{"compound": "orthorhombic BeCd2HgTe4", "space_group": "Pmm2, #25", "system": "neutral tellurium vacancy (next to 1 Be), 32-atom cell", "method": "GGA-PBEsol", "calculated largest spacing between adjacent energy levels near the Fermi level [eV]": 0.758, "calculated energy of the lowest unoccupied state relative to the highest occupied state [eV]": 0.758}
{"compound": "trigonal Pb6S2Se3Te", "space_group": "P-3m1, #164", "system": "neutral sulfur vacancy, 36-atom cell", "method": "rev-vdW-DF2", "calculated largest spacing between adjacent energy levels near the Fermi level [eV]": 0.255, "calculated energy of the lowest unoccupied state relative to the highest occupied state [eV]": 0.255}
{"compound": "trigonal Ga3AlN4", "space_group": "P3m1, #156", "system": "carbon substituting for nitrogen (site 8 of 8), 4.17% C", "method": "PBEsol0", "remark": "doubtful: a hybrid seldom loses a moment, so this one has probably kept a false state from its start", "calculated largest spacing between adjacent energy levels near the Fermi level [eV]": 3.288, "calculated energy of the lowest unoccupied state relative to the highest occupied state [eV]": 0.000, "total magnetic moment per cell [Bohr magnetons]": 0.000, "maximum spin magnetic moment on a single atom [Bohr magnetons]": 0.000, "measured": "Ga3AlN4 (alloy, P63mc): band gap = 3.95 eV (film, 106 nm, 300 K, spectroscopic ellipsometry)"}
{"compound": "orthorhombic Sc2InAl2N5", "space_group": "Imm2, #44", "system": "neutral aluminum vacancy (site 2 of 2), 50-atom cell", "method": "r²SCAN+D3(BJ)-ATM", "remark": "doubtful: the moment doesn't fit the electron count, so bands are partly filled on this k-mesh", "calculated largest spacing between adjacent energy levels near the Fermi level [eV]": 1.331, "calculated energy of the lowest unoccupied state relative to the highest occupied state [eV]": 0.000}
{"compound": "monoclinic CdZnS2", "space_group": "Cm, #8", "system": "neutral cadmium vacancy (site 1 of 2), 32-atom cell", "method": "HSE", "calculated largest spacing between adjacent energy levels near the Fermi level [eV]": 2.139, "calculated energy of the lowest unoccupied state relative to the highest occupied state [eV]": 0.000, "total magnetic moment per cell [Bohr magnetons]": 2, "maximum spin magnetic moment on a single atom [Bohr magnetons]": 0.357}
{"compound": "chalcopyrite CuAlSe2", "space_group": "I-42d", "system": "Ir substituting for Al, 1 in 10", "method": "HSE", "remark": "doubtful", "calculated largest spacing between adjacent energy levels near the Fermi level [eV]": 0.410, "calculated energy of the lowest unoccupied state relative to the highest occupied state [eV]": 0.410, "measured": "undoped CuAlSe2 (chalcopyrite, I-42d): band gap = 2.71 eV"}
{"compound": "monoclinic Mg2CdZnSe4", "space_group": "Cm, #8", "method": "GW (G0W0@PBEsol)", "calculated largest spacing between adjacent energy levels near the Fermi level [eV]": 2.397, "calculated energy of the lowest unoccupied state relative to the highest occupied state [eV]": 2.397}
{"compound": "tetragonal MgBeZn2O4", "space_group": "I-42m, #121", "system": "neutral beryllium-on-zinc antisite defect, 40-atom cell", "method": "HSE", "calculated largest spacing between adjacent energy levels near the Fermi level [eV]": 4.066, "calculated energy of the lowest unoccupied state relative to the highest occupied state [eV]": 4.066}